Computed values

Q: What does PBE+U give for CdCr2As2O10 (space group Fddd)?
A: The largest local magnetic moment (spin contribution) is 2.520 Bohr magnetons.

Q: What does PBE+D3(BJ) give for tetragonal Ca6GeO2Sn (space group P4/mmm, tetragonal)?
A: The E_f is -1.72 eV atom⁻¹.

Q: What does PET-MAD-S 1.6 (machine-learned potential) give for trigonal CSi (space group P3m1, trigonal) ((10-10)-plane biaxial strain: +1.2%)?
A: The strain energy is 4.429 meV atom⁻¹ and the average in-plane stress (tensile positive) is 5.735 GPa.

Q: What does r²SCAN give for PbSiO4 (space group Cmmm)?
A: The calculated VBM–CBM gap is 0.61 eV.

Q: What does GGA-PBEsol give for tetragonal Co2HfPt2 (space group I4/mmm, tetragonal)?
A: The ρ_calc is 15.06 g/cc, the average distance from each atom to its closest neighbor is 2.541 Å, the cell parameter a is 3.415 Å, the unit-cell parameter c is 12.98 Å and the mean distance d_avg of the 5 nearest atoms from the Pt site is 2.582 Å.

Q: What does HSE06@PBE give for InAlAs2 (space group P3m1) (+3.6% uniaxial strain along [0001], other dimensions held)?
A: The calculated direct gap Eg,dir is 0.758 eV.

Task: estimate the LDA result for Li2Ag4Se3 (space group P-3m1).
Answer: E_f -0.22 eV atom⁻¹

Task: estimate the r²SCAN result for Au (space group Fm-3m).
Answer: volume per atom 17.5 Å³/atom
Experimentally, it has a volume of 16.88 Å³/atom (293 K, diffraction).